r²SCAN predicts that an AgCl6CoRb2(10-10) slab (P-3m1) (11.8 Å thin film) has an electron affinity of 4.03 eV.
PBEsol gives AuInSe3Sn (Cmcm) a cell volume per atom of 24.9 A^3/atom.
r²SCAN gives a Bi dopant on a Sb site (Bi_Sb) in Mg3Pd4Sb (R-3m) (sublattice concentration 1/4) an a of 4.535 Å, a length of lattice vector c of 22.29 Å, an average of the 8 shortest interatomic distances from the doping site of 2.867 Å and an atomic volume change ΔΩ/Ω0 of 1.023 %.
r²SCAN predicts that Sr3CaAl8 (R3m) has a DOS near EF (about ±0.4 eV) of 0.500 states/eV per atom.
PET-OMAD-S (machine-learned potential) gives Ag2LaMg (P63/mmc) a cell volume per atom of 23.6 A^3/atom.
LDA predicts that a Mg3PtSi2Y3(10-10) slab (P-62m) (6.2 Å thin film) has a DOS near EF (about ±0.2 eV) of 0.450 states/eV per atom.
PBEsol predicts that a Pb2Pd(1 0 0) slab (I4/mcm) (6.9 Å thin film) has a work function φ of 3.63 eV.
HSE06 predicts that Cd6SSe2Te3 (Pmm2) has a calculated width of the largest electronic gap close to EF of 1.334 eV and a calculated HOMO-LUMO gap of 1.334 eV.
r²SCAN gives CsRbIn2As2O (Cm) a mean Cs–neighbor distance (2 nearest neighbors) of 3.309 Å and a mean Rb–neighbor distance (2 nearest neighbors) of 3.048 Å.
PBEsol predicts that an As dopant on an Al site (As_Al) in tialite (dialuminium titanium pentaoxide) (sublattice concentration 1/12) has a substitution energy E_sub of 6.12 eV.
SOGGA gives a (10-10) surface slab of Ba5Ca (approximately 13 Å in thickness, {11-20}-oriented with respect to the parent hexagonal axes) (remark: doubtful: the cells may differ in a second way, such as a distortion that only some of them made, so their differences needn't come from the stated change) a work function φ of 2.31 eV.
r2SCAN+rVV10+SOC gives BiSSc2 (R-3m) a DOS near EF (about ±0.4 eV) of 0.511 states/eV per atom.
HSE06 gives a Mo dopant on a vanadium site (Mo_V) in PtSi2V2 (P4/mbm) (sublattice concentration 1/12) a DOS near EF (about ±0.4 eV) of 0.462 states/eV per atom.
optB88-vdW predicts that the (001) surface of IrRh2 (I41/amd) (17.1 Å film) (remark: doubtful: it includes the strain energy of another functional's geometry) has a γ_surf of 3.08 J/m^2.
HSEsol predicts that a F8NiY2(1 1 0) slab (C2/m) (11.0 Å thin film) has a largest atomic spin magnetic moment of 1.786 μB.
PET-OMat-S (machine-learned potential) predicts that a Na2PS4Tl(1 0 0) slab (I-42m) (10.6 Å thin film) has a γ_surf of 0.23 J/m^2.
SOGGA gives an AgCl3Mg(11-20) slab (R-3) (9.7 Å thin film) (remark: doubtful: it includes the strain energy of another functional's geometry) a γ_surf of 0.23 J/m^2.
MACE-MPA-0 (machine-learned potential) predicts that NbNi4 (Imma) has a compression modulus of 217 GPa.
r²SCAN predicts that a neutral Ag vacancy (V_Ag) (next to 3 Ag, 3 Ir and 8 Sc) in Ag3IrSc4 (R-3m) (32-atom simulation cell) has an average outward movement of the atoms coordinating the defect site of -0.038 Å and a largest displacement of a host atom of 0.207 Å.
r²SCAN predicts that a LaPd2Sn2(0 1 0) slab (C2/m) (3.4 Å thin film) has a mean nearest-neighbor separation of 2.791 Å, a vertical distance between the film's topmost and bottommost nuclei of 2.693 Å and a minimum nearest-neighbour distance of 2.666 Å.
HSE06 predicts that Mg3Y3LuCo2 (Pm) has a calculated electronic band gap of 0.00 eV.
HSE06 gives a Ga5P4Sb(1 0 0) slab (I-4) (13.2 Å thin film) a calculated minimum direct band gap of 1.740 eV.
PET-OMat-S (machine-learned potential) gives CaMnOS (Cmc21) (remark: not the ground state) an isotropic shear modulus μ (Hill approximation) of 30.21 GPa, a Young's modulus (Voigt–Reuss–Hill average) of 78.49 GPa, a Poisson's ratio νH in the Hill approximation of 0.299, an isotropic aggregate VP of 5.826 km/s, a speed of sound (shear waves, polycrystal) of 3.119 km/s and a Debye temperature from elastic wave velocities of 387.8 K.
B3LYP predicts that ZnSnO3 (R32) has a calculated width of the largest electronic gap close to EF of 3.333 eV and a calculated HOMO-LUMO gap of 3.333 eV. As measured, ZnSnO3 (R-3) has a band gap of 3.7 eV (powder, optical absorption).
TASK gives Ra substituting for K in KTaO3 (Pm-3m) (1 in 8) a calculated width of the largest electronic gap close to EF of 3.268 eV and a calculated HOMO-LUMO gap of 0.000 eV. In experiments on KTaO3 (Pm-3m), the band gap is 3.5 eV (n-type).
HSE06 gives a Si dopant on a B site (Si_B) in B2CrGaO6 (R-3) (sublattice concentration 1/8) a calculated HOMO-LUMO gap of 0.829 eV, a net spin magnetisation per cell of 13 μB and a largest atomic spin magnetic moment of 3.641 μB.
r²SCAN predicts that BaCdCu4O6 (C2/m) has a formation energy from the elements of -1.11 eV/atom.
PET-OMat-S (machine-learned potential) gives Bi2InNi2Sn (P42/mcm) a formation energy from the elements of -0.02 eV/atom.
HSE06 gives a C2N3Ti8(1 1 0) slab (C2/m) (10.2 Å thin film) a DOS near EF (about ±0.2 eV) of 0.449 states/eV per atom.
PBEsol+DMFT gives CdPd3 (P63/mmc) a calculated electronic band gap of 0.00 eV.
r²SCAN gives a Ga dopant on a Mo site (Ga_Mo) (site 2 of 2) in Mo2O9Zn3 (P21/m) (sublattice concentration 1/4) a calculated width of the largest electronic gap close to EF of 2.521 eV and a calculated HOMO-LUMO gap of 0.000 eV.
r²SCAN gives 1T-titanium disulphide (P-3m1) a calculated HOMO-LUMO gap of 0.137 eV.